Computed values

PBE+U predicts that K3Co2Nb3O12 (P-62m) has a lattice constant a of 9.615 Å and a lattice constant c of 3.960 Å.
PBEsol gives HfZr2CN2 (P3m1) (+1.2% uniaxial strain along [0001]) a lattice constant a of 3.228 Å, a lattice constant c of 8.006 Å, a density of 9.218 g/cm³, a mean distance to the nearest neighbour of 2.278 Å, a shortest distance from C to its first shell of neighbours of 2.264 Å and a longest distance from C to its first shell of neighbours of 2.307 Å.
PBEsol gives Co3Cu2 (P-3m1) (+3.6% uniaxial strain along [0001]) a lattice constant a of 2.454 Å, a lattice constant c of 21.00 Å, a density of 9.214 g/cm³, a mean distance to the nearest neighbour of 2.448 Å, a shortest distance from Co to its first shell of neighbours of 2.439 Å and a longest distance from Co to its first shell of neighbours of 2.588 Å.
When unstrained Sn2SiS4 (monoclinic, P21/c) is measured, the density is 3.869 g/cm³ (X-ray density). rev-vdW-DF2 predicts that Sn2SiS4 (P21/c) (+3% uniaxial strain along [010]) has a lattice constant a of 8.151 Å, a lattice constant b of 8.496 Å, a lattice constant c of 11.10 Å, a density of 3.819 g/cm³, a mean distance to the nearest neighbour of 2.301 Å and a shortest distance from Sn to its first shell of neighbours of 2.704 Å.
PBE+U predicts that AuCoSnF7 (Cmcm) has a lattice constant a of 6.601 Å, a lattice constant b of 10.47 Å and a lattice constant c of 8.103 Å.
PBE predicts that Cd2HgTe3 (F222) has a lattice constant a of 6.633 Å, a lattice constant b of 6.636 Å, a lattice constant c of 19.87 Å, a density of 6.137 g/cm³ and a mean distance to the nearest neighbour of 2.869 Å.
LDA gives Rb2PdTe2 (Immm) (-1.5% biaxial strain in the (001) plane) a lattice constant a of 3.906 Å, a lattice constant b of 7.716 Å, a lattice constant c of 10.54 Å, a density of 5.570 g/cm³, a mean distance to the nearest neighbour of 2.988 Å and a shortest distance from Pd to its first shell of neighbours of 2.598 Å.
LDA gives Ti2VCu3 (P3m1) (at 6 GPa) a lattice constant a of 2.538 Å, a lattice constant c of 13.18 Å, a density of 7.618 g/cm³ and a mean distance to the nearest neighbour of 2.521 Å.
r2SCAN predicts that ZnIn2SnO6 (P-6m2) (at 15 GPa) has a lattice constant a of 3.455 Å, a lattice constant c of 11.41 Å, a density of 7.173 g/cm³, a mean distance to the nearest neighbour of 1.990 Å, a shortest distance from Zn to its first shell of neighbours of 1.986 Å and a longest distance from Zn to its first shell of neighbours of 1.995 Å.
PBE predicts that ordered Zr0.5Ti0.5Si (Pmn2_1) (+0.5% biaxial strain in the (001) plane) has a lattice constant a of 3.746 Å, a lattice constant b of 6.806 Å, a lattice constant c of 5.170 Å, a density of 4.920 g/cm³, a mean distance to the nearest neighbour of 2.551 Å and a shortest distance from Si to its first shell of neighbours of 2.450 Å.
In the lab, Si (diamond, Fd-3m) shows a density of 2.3296 g/cm³ (298 K, X-ray density). PBE predicts that Si (elemental silicon) (C2/m) has a lattice constant a of 13.93 Å, a lattice constant b of 3.872 Å, a lattice constant c of 6.369 Å, a density of 2.188 g/cm³, a mean distance to the nearest neighbour of 2.352 Å and a β of the conventional cell of 96.84 °.
PBE predicts that BaNb2V2O11 (R-3m) has a lattice constant a of 5.600 Å, a lattice constant c of 28.61 Å, a density of 3.854 g/cm³ and a mean distance to the nearest neighbour of 1.846 Å.
PBE+D3(BJ) predicts that ordered W0.5Mo0.5SSe (P-6m2) (+1% uniaxial strain along [1-100]) has a lattice constant a of 3.233 Å, a lattice constant c of 12.44 Å, a density of 7.443 g/cm³, a mean distance to the nearest neighbour of 2.467 Å, a shortest distance from S to its first shell of neighbours of 2.420 Å and a longest distance from S to its first shell of neighbours of 2.428 Å.
PBEsol predicts that Nb3WO8 (C2/m) (-0.75% uniaxial strain along [010]) has a lattice constant a of 9.912 Å, a lattice constant b of 5.598 Å, a lattice constant c of 4.949 Å, a density of 7.141 g/cm³, a mean distance to the nearest neighbour of 1.998 Å and a shortest distance from O to its first shell of neighbours of 1.963 Å.
PBEsol gives ordered Mg0.25Zn0.75O (P3m1) (-2.4% biaxial strain in the (0001) plane) a lattice constant a of 3.173 Å, a lattice constant c of 21.23 Å, a density of 5.103 g/cm³, a mean distance to the nearest neighbour of 1.957 Å, a shortest distance from O to its first shell of neighbours of 1.941 Å and a longest distance from O to its first shell of neighbours of 1.970 Å.
PBEsol predicts that TiBi2AlO6 (R3) has a lattice constant a of 5.516 Å, a lattice constant c of 13.21 Å, a density of 8.428 g/cm³, a mean distance to the nearest neighbour of 2.007 Å, a shortest distance from Bi to its first shell of neighbours of 2.356 Å and a longest distance from Bi to its first shell of neighbours of 2.496 Å.
PBEsol predicts that ordered Si0.5Ge0.5 (R3m) has a lattice constant a of 3.922 Å, a lattice constant c of 38.38 Å, a density of 3.925 g/cm³, a mean distance to the nearest neighbour of 2.388 Å, a shortest distance from Ge to its first shell of neighbours of 2.399 Å and a longest distance from Ge to its first shell of neighbours of 2.452 Å.
PBE predicts that Pb2CdSe3 (P-3m1) has a lattice constant a of 4.287 Å, a lattice constant c of 10.47 Å, a density of 7.607 g/cm³ and a mean distance to the nearest neighbour of 2.996 Å.
Experiment gives NbTe2 (P-3m1) a = 3.66 Å (nanostructure). Experiment gives NbTe2 (monoclinic, distorted octahedral, C2/m) a density of 7.37 g/cm³. PBE+D3(BJ) gives 1T-niobium(IV) telluride (P-3m1) a lattice constant a of 3.634 Å, a lattice constant c of 6.585 Å, a density of 7.675 g/cm³, a mean distance to the nearest neighbour of 2.789 Å, a shortest distance from Nb to its first shell of neighbours of 2.789 Å and a longest distance from Nb to its first shell of neighbours of 2.789 Å.
r2SCAN predicts that ordered Hf0.25Zr0.25Ti0.5O2 (C222) (+1% biaxial strain in the (100) plane) has a lattice constant a of 5.442 Å, a lattice constant b of 10.22 Å, a lattice constant c of 5.562 Å, a density of 5.300 g/cm³, a mean distance to the nearest neighbour of 1.990 Å and a shortest distance from Zr to its first shell of neighbours of 2.038 Å.
PBE gives ZnSiN2 (R3m) a lattice constant a of 3.086 Å, a lattice constant c of 15.69 Å, a density of 4.678 g/cm³, a mean distance to the nearest neighbour of 1.790 Å, a shortest distance from Zn to its first shell of neighbours of 1.952 Å and a longest distance from Zn to its first shell of neighbours of 2.133 Å.
PBE predicts that ordered Ge0.5Si2.5N4 (Pm) (+0.8% uniaxial strain along [100]) has a lattice constant a of 7.779 Å, a lattice constant b of 2.952 Å, a lattice constant c of 7.737 Å, a density of 3.511 g/cm³, a mean distance to the nearest neighbour of 1.751 Å and a shortest distance from Si to its first shell of neighbours of 1.725 Å.
rev-vdW-DF2 predicts that GeGa2S4 (R-3m) has a lattice constant a of 3.620 Å, a lattice constant c of 35.52 Å, a density of 4.205 g/cm³, a mean distance to the nearest neighbour of 2.479 Å, a shortest distance from S to its first shell of neighbours of 2.371 Å and a longest distance from S to its first shell of neighbours of 2.697 Å.
Experimentally, AgInS2 (chalcopyrite, I-42d) has a density of 4.97 g/cm³. PBEsol predicts that AgInS2 (silver indium disulfide) (Fdd2) has a lattice constant a of 8.206 Å, a lattice constant b of 8.207 Å, a lattice constant c of 11.33 Å, a density of 4.992 g/cm³ and a mean distance to the nearest neighbour of 2.485 Å.
PBEsol predicts that SnSi2Ge3 (I-4m2) has a lattice constant a of 4.040 Å, a lattice constant c of 17.25 Å, a density of 4.632 g/cm³ and a mean distance to the nearest neighbour of 2.451 Å.
r2SCAN predicts that AgCuAl (I4mm) (at 16 GPa) has a lattice constant a of 3.018 Å, a lattice constant c of 8.541 Å, a density of 8.471 g/cm³, a mean distance to the nearest neighbour of 2.513 Å and a mean distance from the Al site to its 10 nearest neighbours of 2.609 Å.
PBE+U gives Sm2CoPtO6 (P21/c) a lattice constant a of 5.407 Å, a lattice constant b of 5.844 Å, a lattice constant c of 9.446 Å and a β of the conventional cell of 124.8 °.
r2SCAN gives Ba3ZrTi2O9 (Pmm2) a lattice constant a of 4.078 Å, a lattice constant b of 12.10 Å, a lattice constant c of 4.160 Å, a density of 6.011 g/cm³, a mean distance to the nearest neighbour of 2.125 Å and a shortest distance from Zr to its first shell of neighbours of 2.039 Å.
PBE predicts that Ru4Co (R-3m) (+2.4% biaxial strain in the (0001) plane) has a lattice constant a of 2.738 Å, a lattice constant c of 31.99 Å, a density of 11.11 g/cm³, a mean distance to the nearest neighbour of 2.635 Å, a shortest distance from Ru to its first shell of neighbours of 2.605 Å and a longest distance from Ru to its first shell of neighbours of 2.738 Å.
PBE gives ordered Cs0.75Rb0.25F (Cmmm) (-1.5% uniaxial strain along [100]) a lattice constant a of 8.409 Å, a lattice constant b of 12.09 Å, a lattice constant c of 4.293 Å, a density of 4.262 g/cm³, a mean distance to the nearest neighbour of 2.980 Å and a shortest distance from Rb to its first shell of neighbours of 2.951 Å.
rev-vdW-DF2 predicts that ordered W0.25Mo0.75Te2 (P-6m2) (+3% uniaxial strain along [0001]) has a lattice constant a of 3.528 Å, a lattice constant c of 28.99 Å, a density of 7.929 g/cm³, a mean distance to the nearest neighbour of 2.734 Å, a shortest distance from Mo to its first shell of neighbours of 2.733 Å and a longest distance from Mo to its first shell of neighbours of 2.733 Å.
PBE predicts that PrErFeSi2 (C2/m) has a lattice constant a of 11.06 Å, a lattice constant b of 4.160 Å, a lattice constant c of 10.13 Å and a β of the conventional cell of 120.9 °.